Computed values

Within r2SCANh, PdCs2Se8 [I4_1/acd] (geometry from r2SCAN plus rVV10 nonlocal correlation) is found to have a calculated band gap of 1.98 eV.
In the lab, CsI (Pm-3m) shows a zone-centre LO phonon of 85 cm⁻¹ (CsCl type, infrared reflectivity oscillator fit). B2 cesium iodide was studied in B3LYP, where its highest phonon at Γ with LO-TO splitting equals 75.8 cm⁻¹ and its LO phonon at Γ equals 75.8 cm⁻¹.
Within G0W0 and the Bethe-Salpeter equation, for the lowest exciton, which may be dark or indirect, Li2SO4·H2O [P2_1] (based on the r2SCAN crystal structure) is found to have a calculated optical gap of 8.31 eV.
In the lab, Fe2O3 (R-3c) shows a C33 of 299.2 GPa (single crystal, 298 K, ultrasonic), a C44 of 85.69 GPa (hematite, single crystal, 298 K) and a C66 of 93.5 GPa (hematite, single crystal). Within PBE+D3, α-iron(III) oxide is found to have an elastic constant C33 of 266 GPa, an elastic constant C44 of 65.5 GPa and an elastic constant C66 of 75.2 GPa.
In experiments on Bi2Te3 (R-3m), the electronic permittivity is 85 (single crystal, in the basal plane, infrared optics). Within HSE06, tellurobismuthite (bismuth(III) telluride) (geometry from r2SCAN plus rVV10 nonlocal correlation) (remark: on the structure from r²SCAN+rVV10) is found to have an electronic permittivity of 22.9.
In the lab, Rh3Nb (Pm-3m) shows a volume of 14.34 Å³/atom (diffraction). Rh3Nb [Pm-3m] was studied in HSE06, where its volume equals 14.2 Å³ per atom.
siderite (ferrous carbonate) was studied in r2SCAN, where its calculated band gap equals 1.06 eV.
When PbCl2 (Pnma) is measured, the band gap is 4.86 eV (orthorhombic, 5 K, from n=1 and n=2 excitons, assumed hydrogenic, exciton series). cotunnite (lead(II) chloride) (geometry from r2SCAN plus rVV10 nonlocal correlation) was studied in B3LYP, where its calculated least direct gap equals 5.36 eV.
When GdPdBi (F-43m) is measured, the band gap is 0.08 eV (polycrystal, Arrhenius slope of high-temperature resistivity). GdPdBi [F-43m] was studied in revPBE, where its calculated band gap equals 0.00 eV.
As measured, Cs2CuCl4 (Pnma) has a = 9.65, b = 7.48, c = 12.35 Å (orthorhombic, 0.3 K, Pnma setting, quoted from earlier diffraction work, on the paper's own axes). Within r2SCAN0, Cs2CuCl4 [Pnma] is found to have a lattice constant a of 9.812 Å, a lattice constant b of 7.605 Å and a lattice constant c of 12.430 Å.
Experimentally, NaClO3 (P213) has a shear modulus of 13.8 GPa (cubic, 298 K, Hill average of single-crystal constants, ultrasonic pulse), a Poisson's ratio of 0.271 (cubic, 298 K, Hill average of single-crystal constants, ultrasonic pulse), a C11 of 49.2 GPa (cubic, single crystal, 298 K) and a C12 of 14.2 GPa (cubic, single crystal, 298 K). Within HSE06, NaClO3 (sodium chlorate) [P2_13] is found to have an isotropic shear modulus of 14.0 GPa, an isotropic Young's modulus of 35.4 GPa, an isotropic Poisson's ratio of 0.266, an elastic constant C11 of 47.7 GPa, an elastic constant C12 of 14.0 GPa and an elastic constant C13 of 14.0 GPa.
Measurements on AlSb (F-43m) find a shear modulus of 31.9 GPa, a Young's modulus of 79.4 GPa (zincblende, isotropic polycrystal average), a Poisson's ratio of 0.268 (isotropic average of measured elastic constants), a C11 of 87.69 GPa (zinc blende, 300 K) and a C12 of 43.41 GPa (zinc blende, 300 K). Within PBEsol, AlSb (aluminum antimonide) [F-43m] is found to have an isotropic shear modulus of 29.1 GPa, an isotropic Young's modulus of 74.0 GPa, an isotropic Poisson's ratio of 0.271, an elastic constant C11 of 80.8 GPa, an elastic constant C12 of 40.3 GPa and an elastic constant C13 of 40.3 GPa.
Within AM05, cubic perovskite rubidium calcium fluoride is found to have an elastic constant C33 of 103 GPa, an elastic constant C44 of 20.1 GPa and an elastic constant C66 of 20.1 GPa.
Within TASK, calcite-type gallium borate (based on the r2SCAN crystal structure) is found to have a calculated least direct gap of 6.18 eV.
Experimentally, CuSiO3·H2O (R-3) has a band gap of 3.8 eV (rhombohedral dioptase, hexahydrate, powder, 300 K, UV-VIS reflectance). CuSiO3·H2O [R-3] was studied in HSE06+D3, where its calculated band gap equals 4.37 eV.
AgYbGe [P-62m] was studied in HSE06, where its bulk modulus equals 61 GPa.
When Dy (P63/mmc) is measured, a = 3.592, c = 5.655 Å. Within LDA, hcp dysprosium [P6_3/mmc] is found to have a lattice constant a of 3.465 Å and a lattice constant c of 5.455 Å.
As measured, TeO2 (P41212) has a formation enthalpy of -77.69 kcal/mol (298 K). Within PBE, α-TeO2 [P41212] is found to have an energy of formation of -0.99 eV per atom.
Within MS2, CdTl4I6 [P4/mnc] is found to have an energy of formation of -0.58 eV per atom.
When NdN (Fm-3m) is measured, the formation enthalpy is -327 kJ/mol (rock salt). rock-salt neodymium mononitride was studied in B3LYP, where its energy of formation equals -1.49 eV per atom.
In the lab, K4Si23 (Pm-3n) shows a Debye temperature of 577 K (type-I clathrate). Within B3LYP, K4Si23 [Pm-3n] is found to have a Debye temperature of 569 K.
When La3CuO2S3 (Pnma) is measured, a = 14.032, b = 3.934, c = 12.521 Å (diffraction, on the paper's own axes). Within HSE06+D3, La3CuO2S3 [Pnma] is found to have a lattice constant a of 13.838 Å, a lattice constant b of 3.882 Å and a lattice constant c of 12.317 Å.
Within HSEsol, NaCl-type thulium monotelluride (4f electrons treated as valence) is found to have a spin moment of Tm of 1.02 μB.
Measurements on GaFeCo2 (Fm-3m) find a saturation moment per atom of 1.26 μB. GaFeCo2 [Fm-3m] was studied in B3LYP, where its net moment equals 1.25 μB per atom.